We ran PBE+D3(BJ) on ruthenium diselenide (RuSe2) in P6_3/mmc and found that its bulk modulus is 55 GPa.
When CaGa2Se4 in I-4 is calculated with PBE+U, the electron effective mass is 0.24 m_e.
When ordered IrNiGe0.5Si0.5 in P-6m2 is calculated with TPSS, the density of states within about 0.2 eV of the Fermi level is 0.512 states/eV per atom.
When ordered In0.8Al0.2As in R3m is calculated with r²SCAN, the hole mass (harmonic mean over directions) is 0.080 m_e.
When indium niobate (InNbO4) in P-4m2 (under an applied pressure of 2 GPa) is calculated with GGA-PBE, the hole mass (harmonic mean over directions) is 1.529 m_e.
We ran GGA-PBEsol on BiTi2LaO6 in R32 and found that its formation energy is -2.76 eV/atom.
We ran PBE+D3(BJ) on tantalum diselenide (TaSe2) in P6_3/mmc (at the lattice parameters of TaS2) and found that its density of states within about 0.2 eV of the Fermi level is 0.641 states/eV per atom.
We ran GGA-PBEsol on GaBiO3 in Imma and found that its volume is 11.7 Å³/atom.
We ran PW91 on ScInO3 in P6_3/mmc and found that its lowest optical phonon at the zone centre (negative if imaginary) is 77.39 cm⁻¹.
We ran PW91 on KMnP in P4/nmm (+3% biaxial strain in the (001) plane) (remark: not the ground state) and found that its density of states within about 0.2 eV of the Fermi level is 0.847 states/eV per atom, its spin polarisation near the Fermi level is -53.75 % and its largest spin moment on one atom is 1.646 μB. In the lab, unstrained KMnP (P4/nmm) shows an ordered moment of 3.96 μB (powder, for Mn, 12 K, neutron diffraction).
We ran GGA-PBE on holmium oxytelluride (Ho2O2Te) in P-3m1 (at the lattice parameters of Ho2O2Se) and found that its magnetic moment is 1.56 μB/atom.
We ran PW91 on VGaTe4 in P2/m (-1.5% strain applied along the [001] axis) and found that its magnetic moment is 0.00 μB/atom.
We ran HSEsol on MgZn3S4 in P3m1 (+1% biaxial strain in the (0001) plane) and found that its computed band gap is 3.45 eV. When Zn0.75Mg0.25S (alloy, P63mc) is measured, the band gap is 3.95 eV (film, 300 K, optical transmission).
When PtCo3V2Si2 in Pm is calculated with r²SCAN, the density is 9.031 g/cm³, the mean distance to the nearest neighbour is 2.340 Å, the lattice constant a is 4.934 Å, the lattice constant b is 3.860 Å, the lattice constant c is 5.121 Å and the β of the conventional cell is 92.43 °.
We ran DFT-LDA on Sc2Ge3Te6 in R3m and found that its density of states within about 0.4 eV of the Fermi level is 0.242 states/eV per atom.
We ran GGA-PBE on hexagonal gadolinium oxide and found that its volume is 14.5 Å³/atom. In experiments on Gd2O3 (Ia-3), the volume is 15.70 Å³/atom (diffraction).